Calculated properties

With PBEsol, we obtain for CuTaS3 in Pnma (-2.25% uniaxial strain along [001]) a volume per atom of 18.8 Å³/atom. Experimentally, unstrained CuTaS3 (Pnma) has a volume of 19.80 Å³/atom (diffraction).
Calculations on HfTiN2 in P4/mmm (+2% biaxial strain in the (001) plane) with PBEsol (remark: doubtful) yield an E_strain of 15.45 meV per atom.
Calculations on the platinum indium antimonide Pt₈In₂Sb in No. 123 with PET-OMAD-S (machine-learned potential) yield a lowest ω_opt(Γ) (< 0 if imaginary) of 49.85 cm^-1.
With PW91, we obtain for a freestanding sheet of strontium tin oxide SrSn₃O₄ an E_form of -1.64 eV atom⁻¹.
With r2SCAN, we obtain for PtCu₃ intermetallic in No. 12 (-0.75% isotropic strain within the (100) plane) a unit-cell parameter a of 8.645 Å, a cell parameter along the b axis of 2.712 Å, a unit-cell edge length c of 4.374 Å, a density of 12.81 g/cm^3, a nearest-neighbor distance averaged over all atoms of 2.546 Å and a minimum first-shell coordination distance d_min of Cu of 2.528 Å.
Calculations on CrAu₄ intermetallic in No. 87 (spin-unpolarized) with PBE yield an energy difference ΔE relative to the ferromagnetically initialised solution of 1435 meV per Cr atom.
Calculations on TaW₄ intermetallic in No. 12 (+2.4% isotropic strain within the (001) plane) with PBE yield an average DOS within approximately ±0.2 eV of the Fermi level of 0.382 states/eV per atom, an E_strain of 25.98 meV per atom and a mean in-plane stress σ_∥ (positive = tensile) of 10.51 GPa.
Calculations on Si₂CSn in No. 25 with PBE (remark: without LO-TO splitting) yield a highest optical phonon frequency at Γ of 724 cm^-1.
With SevenNet-l3i5 (machine-learned potential), we obtain for Ge2Sb2Se2Te3 in Cm (-0.75% biaxial strain in the (100) plane) an E_strain of 0.849 meV per atom and a mean in-plane stress σ_∥ (positive = tensile) of -0.617 GPa.
With PBE, we obtain for the palladium platinum cobalt oxide PdPt₂Co₃O₆ in No. 12 an average DOS within approximately ±0.4 eV of the Fermi level of 0.269 states/eV per atom.
With PBE, we obtain for ZnPbPSb in No. 24 (remark: doubtful) an average DOS within approximately ±0.2 eV of the Fermi level of 0.161 states/eV per atom.
Calculations on rock-salt YN in No. 225 with rev-vdW-DF2 yield a volume per atom of 14.7 Å³/atom. When it is measured, the volume is 14.50 Å³/atom (diffraction).
Calculations on Ca5OSe4 in I4/mmm with SevenNet-l3i5 (machine-learned potential) yield a volume per atom of 24.4 Å³/atom.
Calculations on TbAg₂Ga intermetallic in No. 225 with PBEsol yield a volume per atom of 19.1 Å³/atom.
With PBE+D3(BJ), we obtain for TlSbO₂ in No. 99 (remark: without LO-TO splitting) a highest optical phonon frequency at Γ of 449 cm^-1.
Calculations on spinel ZnIn₂O₄ (+1% (001) biaxial strain, out-of-plane dimension fixed) with MACE-MPA-0 (machine-learned potential) yield an E_strain of 2.409 meV per atom and a mean in-plane stress σ_∥ (positive = tensile) of 2.858 GPa.
With PET-OMAD-S (machine-learned potential), we obtain for the tantalum niobium carbide TaNbC₂ in No. 123 (remark: without LO-TO splitting) a highest optical phonon frequency at Γ of 606 cm^-1.
Calculations on PtNiGeSi in No. 4 (+2% isotropic strain within the (100) plane) with PBE (remark: doubtful: it includes the strain energy of another functional's geometry) yield an E_strain of -2.839 meV per atom.
With rSCAN, we obtain for AuAl intermetallic in No. 65 (remark: doubtful: it includes the strain energy of another functional's geometry) an E_form of -0.27 eV atom⁻¹. When AuAl (phase not stated) is measured, the formation enthalpy is -77.4 kJ/mol (assumed ordered).
With SevenNet-0 (machine-learned potential), we obtain for Bi₄SbO₄I in No. 12 a modulus of rigidity (Hill average) of 18.48 GPa, an E_VRH of 46.69 GPa, a ν_H of 0.263, a polycrystalline longitudinal sound velocity of 2.567 km s⁻¹, a transverse elastic wave velocity in the polycrystal of 1.455 km s⁻¹ and a θ_D^el of 172.3 K.
Calculations on LuSc₃Ga₂Al₂O₁₂ in No. 146 ([0001] axis strained uniaxially by +2.4%) with PBE yield a mean ε_trans of -0.423 %.
With PBEsol, we obtain for the scandium yttrium gallium nitride ScYGaN₃ in No. 156 (lattice fixed to that of ScInGaN₃) a static dielectric constant of 41.6.
With PET-OMat-S (machine-learned potential), we obtain for Au3Ag2In2Sn3 in C2/m an E_form of -0.03 eV atom⁻¹.
With PBEsol, we obtain for Ti₂N₂O in No. 36 a density of 2.853 g/cm^3, a nearest-neighbor distance averaged over all atoms of 1.843 Å, a unit-cell parameter a of 10.02 Å, a cell parameter along the b axis of 5.981 Å, a unit-cell edge length c of 5.427 Å and a mean distance d_avg of the 4 nearest atoms from the Ti site of 1.879 Å.